formula & symmetry & system & measured & theory & remark & result \\
\hline
Au$_4$BaAs$_2$ & - & (100)-cut slab, thickness ≈ 12 Å, indices referred to the ordered cell, Ag substituted for the outermost Au & - & GGA-PBEsol & - & average nearest-neighbor distance ⟨d$_{NN}$⟩ 2.593 Å; separation of the outermost nuclei along the surface normal 11.46 Å; distance from a substituted site to the nearest host atom in the film 2.465 Å \\
ordered Cd$_{0.4}$Hg$_{0.6}$Se$_{0.4}$Te$_{0.6}$ & Cm, no. 8 & - & - & GGA-PBEsol & - & volume per atom 32.1 Å3/atom \\
CuAgAuPd & P4mm, no. 99 & (110)-oriented surface, 4.0 Å thin film & - & GGA-PBEsol & doubtful & electron work function 5.04 eV \\
Nb$_6$Mg$_3$O$_{11}$ & P$\bar{3}$m1, no. 164 & substitutional Ti impurity at the Nb site (Ti$_{Nb}$), sublattice concentration 1/12 & - & GGA-PBEsol & doubtful: the moment doesn't fit the electron count, so bands are partly filled on this k-mesh & total magnetization of the cell 0.840 Bohr magnetons; largest on-site spin moment 0.161 Bohr magnetons \\
hexagonal ZnS & - & substitutional Zr impurity at the Zn site (Zr$_{Zn}$), sublattice concentration 1/18 & - & AM05 & doubtful: it includes the strain energy of another functional's geometry & ΔE$_{sub}$ 1.29 eV \\
Zn$_4$Lu$_3$YP$_4$O$_4$ & Pm, no. 6 & - & - & HSE06 hybrid DFT & doubtful: it includes the strain energy of another functional's geometry & ΔH$_{mix}$ relative to LuZnPO (R$\bar{3}$m) and YZnPO (R$\bar{3}$m) 0.190 meV atom⁻¹ \\
ordered Hf$_{0.5}$Ti$_{1.5}$Al & P$\bar{3}$m1, no. 164 & substitutional vanadium impurity at the Hf site, sublattice concentration 1/6 & - & HSE06 hybrid DFT & - & near-Fermi-level density of states (DOS, window half-width ≈ 0.4 eV) 0.681 states/eV per atom \\
Al$_3$Au$_4$Sr$_2$Ge & P$\bar{4}$m2, no. 115 & neutral Al-site vacancy (V$_{Al}$) (4-fold site), 40-site supercell, all Δμ = 0 relative to the elemental phases & - & HSE06 hybrid DFT & doubtful: it includes the strain energy of another functional's geometry & ΔE$_f$ 0.53 eV \\
Cu$_2$Pt$_3$W & P4/mmm, no. 123 & (110)-oriented surface, 5.9 Å thin film & - & r2SCAN meta-GGA & - & near-Fermi-level density of states (DOS, window half-width ≈ 0.2 eV) 0.675 states/eV per atom \\
FeRhS4 & P21/c & (010) surface, 5.5 Å film & - & r2SCAN meta-GGA & - & electron work function 4.71 eV \\
Pd$_{14}$NbTi & Cmmm, no. 65 & - & - & MACE-MPA-0 (machine-learned potential) & - & Voigt–Reuss–Hill shear modulus 68.03 GPa; Hill-averaged Young's modulus 180.4 GPa; highest zone-center phonon frequency of the computed cell 220.3 cm⁻¹; ΔH$_{mix}$ relative to TiPd$_7$ (I4/mmm) and NbPd$_7$ (I4/mmm) -2.588 meV atom⁻¹; Poisson's ratio (Hill) 0.326; aggregate compressional wave velocity V$_P$ 4.900 km/s \\
Ag$_2$BaGe$_2$ & Fmmm, no. 69 & - & Ag2BaGe2 (I4/mmm): volume = 22.42 Å³/atom (diffraction) & GGA-PBEsol & - & volume per atom 22.1 Å3/atom \\
AuNiPd$_2$ & P4/mmm, no. 123 & - & - & MACE-MPA-0 (machine-learned potential) & - & volume per atom 15.0 Å3/atom \\
InTi$_2$Hf & P4/mmm, no. 123 & - & - & PBEsol+DMFT & - & largest screened d-shell local moment in the paramagnetic phase 0.279 Bohr magnetons; largest instantaneous d-shell moment m$_{inst}$ 1.677 Bohr magnetons; quasi-particle mass in units of the bare band mass 1.231 \\
Ta$_2$HfTe$_6$ & C2/m, no. 12 & ultrathin sheet, 2 monolayers & - & r2SCAN+D3(BJ) & - & near-Fermi-level density of states (DOS, window half-width ≈ 0.2 eV) 0.568 states/eV per atom \\
In$_6$Y$_2$La & P6/mmm, no. 191 & neutral Y self-interstitial (Y$_{i}$), 27-atom host supercell & - & r2SCAN meta-GGA & - & maximum change in position of a host atom 1.199 Å \\
MoNiCu & P-6m2 & (11-20) surface, 8.2 Å film & - & GGA-PBEsol & - & electron work function 5.06 eV \\
chalcopyrite CdGeAs$_2$ & I$\bar{4}$2d, no. 122 & substitutional Si impurity at the Cd site (Si$_{Cd}$), sublattice concentration 1/8 & - & DFT-LDA & - & computed energy of the lowest unoccupied state relative to the highest occupied state 0.000 eV \\
Zn$_3$Cu$_2$AuHf$_3$ & P$\bar{6}$2m, no. 189 & (10$\bar{1}$0)-oriented surface, 12.0 Å thin film & - & MACE-MPA-0 (machine-learned potential) & - & surface energy γ 1.74 J/m2 \\
SnInAg & F$\bar{4}$3m, no. 216 & (110)-oriented surface, 9.3 Å thin film & - & WC & - & surface energy γ 0.64 J/m2 \\
YFe2GeP & I4mm & (100) surface, 3.9 Å film & - & GGA-PBEsol & - & magnetization M 0.40 μB/atom \\
WNb & - & (111)-cut slab, ca. 7 Å thick, outermost niobium exchanged for vanadium & - & r2SCAN+SOC & - & computed band gap 0.00 eV \\
Zn$_2$Mo$_3$N & P4$_1$32, no. 213 & - & - & GGA-PBEsol & - & volume per atom 12.7 Å3/atom \\
Hf$_2$CSi & P6$_3$/mmc, no. 194 & (11$\bar{2}$0)-oriented surface, 8.1 Å thin film & - & HSE06 hybrid DFT & - & computed band gap 0.00 eV \\